Calculated properties

Within GGA-PBEsol, the (110) surface of Ti3Zn2Ga in P4/mmm (7.9 Å film) is found to have a work function of 4.06 eV. Bismuth incorporated on the sulfur sublattice in B3 beryllium sulphide (1/27 substitution) was studied in PBEsol+SOC (remark: doubtful), where its net spin moment of the cell equals 0.073 μB and its largest spin moment on one atom equals 0.021 μB. Within GGA-PBEsol, a neutral C-on-N antisite (next to 6 Ti) in HfTi3C2N2 in P4/mmm (32-atom cell, from the pure elements) is found to have a formation energy of 1.86 eV. Within HSE03, a two-dimensional crystal of monoclinic HfPtS₃Se in #6 (1 monolayer) (remark: doubtful) is found to have an ionization potential of 6.48 eV. Within HSE, a neutral oxygen interstitial in monoclinic SnGe₃O₈ in #12 (36-site supercell, all Δμ = 0 relative to the elemental phases) is found to have a formation energy of 3.50 eV. Within GGA-PBEsol, CaH4O2BrCl in Cm is found to have an electron effective mass of 0.45 m_e. Within GGA-PBEsol, germanium incorporated on the silicon sublattice in Heusler MnCo₂Si in #225 (1/8 substitution) is found to have a substitution energy of 0.85 eV. Within mBEEF, tetragonal Y₂NBi in #129 (remark: doubtful: it includes the strain energy of another functional's geometry) is found to have a formation energy of -1.46 eV/atom. hexagonal HfAuAl in #187 was studied in TM (remark: doubtful), where its density of states within about 0.4 eV of the Fermi level equals 0.496 states/eV per atom. orthorhombic HfZr₅MnZn₅ in #44 was studied in r2SCAN+rVV10, where its calculated band gap equals 0.00 eV. Experiment gives Cu2ZnSnSe4 (I-4) a band gap of 1.0 eV (direct). kesterite copper zinc tin selenide was studied in HSE (remark: doubtful), where its calculated widest gap near the Fermi level equals 0.876 eV. A neutral Ag vacancy in Pt4Ag in R-3m (35-atom cell) was studied in HSE, where its density of states within about 0.4 eV of the Fermi level equals 0.910 states/eV per atom. When NbSe2 (R3m) is measured, a = 3.45, c = 18.88 Å (3R, phase reported at Nb excess x about 0.11). Within r2SCAN+D3(BJ), 3R-NbSe2 in R3m is found to have a lattice constant a of 3.457 Å and a lattice constant c of 19.15 Å. Within DFT-LDA, iodine incorporated on the tellurium sublattice (site 1 of 4) in trigonal TiMoTe₄ in #164 (1/24 substitution) (remark: doubtful: it includes the strain energy of another functional's geometry) is found to have a substitution energy of -0.94 eV. the (001) orthorhombic Zr₂InN surface in #63 (d_slab = 6.9 Å) was studied in HSE, where its density of states within about 0.2 eV of the Fermi level equals 0.487 states/eV per atom. A neutral W vacancy (8-fold site) in W6PCl17 in Imm2 (24-atom cell) was studied in r2SCAN+D3(BJ), where its net spin moment of the cell equals 0.000 μB. triclinic Mg₂Al₄Ti₂SO₁₁ in #1 (dopants far apart) was studied in r²SCAN, where its interaction energy of the pair (negative for attraction) equals -0.294 eV. The (001) surface of PtAu8 in I4/mmm (4.1 Å film) was studied in GGA-PBEsol, where its work function equals 5.50 eV. cubic NbCo₂Cu in #225 was studied in r²SCAN, where its formation energy equals 0.04 eV/atom. Vanadium incorporated on the tantalum sublattice in tetragonal TaMn₂Ga in #123 (1/8 substitution) was studied in PBEsol+DMFT, where its largest lasting moment of a d shell in the paramagnet equals 1.391 μB and its largest instantaneous moment of a d shell equals 2.352 μB. A neutral Ga vacancy (site 6 of 6) in Ga6As5Sb in Pm (48-atom cell, from the pure elements) was studied in MACE-MPA-0 (machine-learned potential), where its formation energy equals 1.60 eV. Within GGA-PBEsol, copper incorporated on the nickel sublattice in tetragonal W₂RuNi in #123 (1/8 substitution) is found to have a substitution energy of 0.71 eV. Experimentally, CeScSi (P-1) has an ordered moment of 1.51 μB (for Ce, 1.5 K, neutron powder diffraction). CeScSi in I4/mmm was studied in r²SCAN (remark: doubtful: the cell isn't fully relaxed), where its density of states within about 0.2 eV of the Fermi level equals 1.402 states/eV per atom, its spin polarisation near the Fermi level equals 78.55 % and its largest spin moment on one atom equals 1.124 μB. the (110) tetragonal NbNi₂Al surface in #123 (d_slab = 13.7 Å) was studied in r2SCAN+rVV10, where its surface energy equals 2.39 J/m2. Within rVV10, lead incorporated on the niobium sublattice (site 1 of 2) in triclinic niobium trisulphide (1/8 substitution) is found to have a substitution energy of 2.96 eV. orthorhombic Ti₃SiO in #63 was studied in GGA-PBEsol, where its formation energy equals -1.59 eV/atom. orthorhombic Ag₂Cu in #69 was studied in GGA-PBEsol, where its lattice constant a equals 4.013 Å, its lattice constant b equals 4.030 Å, its lattice constant c equals 33.16 Å, its density equals 10.38 g/cm³, its mean distance to the nearest neighbour equals 2.672 Å and its shortest distance between two atoms equals 2.447 Å. Within HSE, a neutral copper-on-hafnium antisite in orthorhombic InCuHfSe₃ in #63 (36-site supercell, all Δμ = 0 relative to the elemental phases) (remark: doubtful: it includes the strain energy of another functional's geometry) is found to have a formation energy of 5.54 eV. Y substituting for Hf (next to 3 S and 3 Se) in Hf4S4SeTe3 in P3m1 (1 in 12) was studied in rev-vdW-DF2 (remark: doubtful: it includes the strain energy of another functional's geometry), where its substitution energy equals -0.59 eV. monoclinic TaNbN in #8 was studied in optB88-vdW, where its density of states within about 0.4 eV of the Fermi level equals 0.405 states/eV per atom. Within PET-OMAD-S (machine-learned potential), beryllium incorporated on the silicon sublattice (site 2 of 2) in monoclinic silicon(IV) selenide (SiSe₂) in #14 (1/8 substitution) (remark: doubtful: it includes the strain energy of another functional's geometry) is found to have a substitution energy of 0.97 eV. Within HSE, tetragonal Fe₂Pt₅Ni₇ in #123 is found to have a density of states within about 0.4 eV of the Fermi level of 0.345 states/eV per atom, a spin polarisation near the Fermi level of -34.63 % and a largest spin moment on one atom of 3.415 μB.